Simulation summary

GaAl3As4 [R3m], (11-20) surface, 8.0 Å film by LDA -> mean distance to the nearest neighbour 2.417 Å, distance between the film's outermost nuclei 6.485 Å, shortest distance between two atoms 2.402 Å
Al2GaP2As [P3m1], (11-20) facet, 3.9 Å film by HSE06@PBE -> ionization potential 6.18 eV
wulfenite (PbMoO4) [I41/a], neutral Pb vacancy, 24-atom cell by r²SCAN -> mean outward shift of the defect site's first shell of neighbours 0.233 Å, largest shift of a host atom 0.672 Å
ordered AgBr0.5I0.5 [R3m], (11-20) facet, 6.7 Å film by RPBE+D3 (remark: doubtful: it includes the strain energy of another functional's geometry) -> surface energy 0.15 J/m²
HfNbC2 [P4/mmm], neutral B interstitial (B_i), 32-atom cell by r²SCAN -> density of states within about 0.4 eV of the Fermi level 0.270 states/eV per atom
ordered SnS0.75Se1.25 [Pm], free-standing 2D crystal, 2 layers by HSE03 (remark: doubtful) -> ionization potential 6.37 eV
K3S2O [P3] by SevenNet-l3i5 (machine-learned potential) -> energy of formation -1.03 eV per atom
NaAg3Ge2S6 [P1] by MACE-MPA-0 (machine-learned potential) (remark: doubtful: the cell and its end members may not have kept one structure) -> energy of mixing from Ag2GeS3 and Na2GeS3 in the Cmc21 structure 3.149 meV/atom
Zn3SSe2 [Cmc21], (100) surface, 17.6 Å film by PBE+D3(BJ) -> calculated smallest direct gap 2.010 eV
ZrSeTe [P-3m1], N-on-Se substitution (N_Se), 1 in 8 by LDA (remark: doubtful: it includes the strain energy of another functional's geometry) -> substitution energy -0.04 eV
CoPt2Ni [Pmmm], (110) facet, 8.7 Å film by r²SCAN -> net moment 0.94 μB per atom
germanium by PBEsol -> lattice constant a 5.687 Å, density 5.245 g/cm³, mean distance to the nearest neighbour 2.463 Å, mean distance from Ge to its 4 nearest neighbours 2.463 Å [measured: a = 5.66 Å (diamond), density = 5.32 g/cm³ (diamond, 298 K)]
rock-salt yttrium monobismuthide [Fm-3m], (001) facet, 12.7 Å film by PBEsol -> work function 4.08 eV
ordered Al0.5In0.5Sb [P-4m2] by PBE -> volume 33.1 Å³ per atom
BaH2 [Fm-3m], Sr substituting for Ba, 1 in 16 by PBEsol -> substitution energy -0.10 eV
hafnium germanate [I41/a], Sb-on-Ge substitution (Sb_Ge), 1 in 4 by PBE -> lattice constant a 4.979 Å, lattice constant c 10.61 Å, mean distance from the doped site to its 4 nearest neighbours 2.023 Å, change in volume per atom 3.904 %
cubic calcium difluoride, neutral F self-interstitial (F_i), 24-atom cell, Ca-rich by PBEsol -> defect formation energy 7.05 eV
MoSi2-type Au2Al [I4/mmm], (110) facet, 11.7 Å film by LDA -> work function 4.99 eV
germanium(II) telluride [Ibam] by LDA -> volume 33.9 Å³ per atom [measured: GeTe (Fm-3m): volume = 27.27 Å³/atom (diffraction)]
CuAu-ordered AISe [P-4m2] by MACE-MPA-0 (machine-learned potential) -> elastic constant C44 16.38 GPa, Poisson's ratio (Hill average) 0.376, longitudinal speed of sound in a polycrystal 3.224 km/s, transverse speed of sound in a polycrystal 1.436 km/s, elastic Debye temperature 156.8 K [measured: AgInSe2 (I-42d): transverse speed of sound = 1.51 km/s (by ultrasonic resonance interference, on a polycrystal); AgInSe2 (chalcopyrite, I-42d): Debye temperature = 138 K (single crystal); AgInSe2 (tetragonal chalcopyrite, I-42d): longitudinal speed of sound = 3.296 km/s (ceramic, ultrasonic resonance interference)]
15R-zinc monosulfide [R3m] by PBEsol+D3(BJ) -> calculated smallest direct gap 2.120 eV [measured: ZnS (β, F-43m): band gap = 3.66 eV]
ordered CoGe0.25Si0.75 [R3], Zn-on-Co substitution (Zn_Co) (next to 6 Co, 1 Ge and 6 Si), 1 in 16 by LDA (remark: doubtful: it includes the strain energy of another functional's geometry) -> substitution energy 2.46 eV
Te8I [P1], close pair by LDA (remark: doubtful: it includes the strain energy of another functional's geometry) -> interaction energy of the pair (negative for attraction) -0.380 eV
Ru3Sb [Pm-3m], (111) facet, 6.8 Å film by RPBE -> density of states within about 0.2 eV of the Fermi level 1.600 states/eV per atom
argutite (germanium(IV) oxide), (001) facet, 7.2 Å film by PBEsol -> surface energy 2.30 J/m²
B2 AlNi, Zn-on-Al substitution (Zn_Al), 1 in 16 by AM05 -> density of states within about 0.4 eV of the Fermi level 0.452 states/eV per atom
rutile TiO2 [P42/mnm], (001) surface, 7.4 Å film by HSE06 -> calculated smallest direct gap 3.201 eV [measured: bulk TiO2 (rutile, P42/mnm): smallest direct gap = 3.2 eV]
ZrTiO4 [P21/m], (010) surface, 7.7 Å film by PBE+U -> electron affinity 3.23 eV
HfThSi2O8 [I-4m2], (100) facet, 6.9 Å film by r2SCAN+rVV10 -> electron affinity 2.79 eV
Sb2Se3 [Pnma], sheet, 2 layers by rev-vdW-DF2 -> cleavage energy 0.45 J/m²
HfZrSi2O8 [I-4], Ge-on-Si substitution (Ge_Si) (site 1 of 2), 1 in 4 by PBE -> substitution energy 3.23 eV
hafnium(IV) silicate [P21] by r²SCAN -> volume 20.1 Å³ per atom [measured: HfSiO4 (I41/amd): volume = 10.73 Å³/atom (diffraction)]